DFT results

[PET-OMat-S (machine-learned potential)] alpha-Sn (space group Fd-3m), +1% biaxial strain in the (110) plane, other dimensions held (remark: without LO-TO splitting): maximum zone-center phonon frequency (no LO-TO splitting) = 173 cm⁻¹ [expt.: Sn (diamond cubic (alpha-Sn), Fd-3m): highest zone-centre phonon 198 cm⁻¹ (film, 300 K, Raman spectroscopy)]
[PBEsol] Cs2PbZn2Se4 (space group C2/m) (remark: without LO-TO splitting): maximum zone-center phonon frequency (no LO-TO splitting) = 229 cm⁻¹
[PBEsol] CsSnO6I (space group P312) (remark: without LO-TO splitting): maximum zone-center phonon frequency (no LO-TO splitting) = 659 cm⁻¹
[PET-OMAD-S (machine-learned potential)] In3AlP2As2 (space group Amm2), +0.5% uniaxial strain along [001] (remark: without LO-TO splitting): maximum zone-center phonon frequency (no LO-TO splitting) = 363 cm⁻¹
[PBEsol] orthorhombic Ba2In2O5, -1% biaxial strain in the (001) plane (remark: without LO-TO splitting): maximum zone-center phonon frequency (no LO-TO splitting) = 635 cm⁻¹
[MACE-MPA-0 (machine-learned potential)] CsCl-type NiMn (remark: without LO-TO splitting): maximum zone-center phonon frequency (no LO-TO splitting) = 222 cm⁻¹
[r2SCAN] Lu2NBi (space group P4/nmm), on the lattice of La2NBi (remark: without LO-TO splitting): maximum zone-center phonon frequency (no LO-TO splitting) = 516 cm⁻¹
[PBEsol] HfRuFe4 (space group F-43m) (remark: without LO-TO splitting): maximum zone-center phonon frequency (no LO-TO splitting) = 378 cm⁻¹